Crystal; Space group; System; Functional; Remark; Top optical phonon [cm⁻¹]; lab value
monoclinic Pb5Be2S5Se2; Cm; -; SevenNet-l3i5 (machine-learned potential); without LO-TO splitting; 653; -
CBrN; P4/nmm; at 0.5 GPa; vdW-DF3-opt1; without LO-TO splitting; 2205; CBrN (Pmmn) at ambient pressure: highest zone-centre phonon = 2190 cm⁻¹ (polycrystal, 78 K, Raman)
tetragonal Al5Cu2Ti; I4/mmm; -; HSE12; without LO-TO splitting; 335; -
tetragonal Fe3YPb2O8; P4/mmm; -; PET-OMat-S (machine-learned potential); without LO-TO splitting; 650; -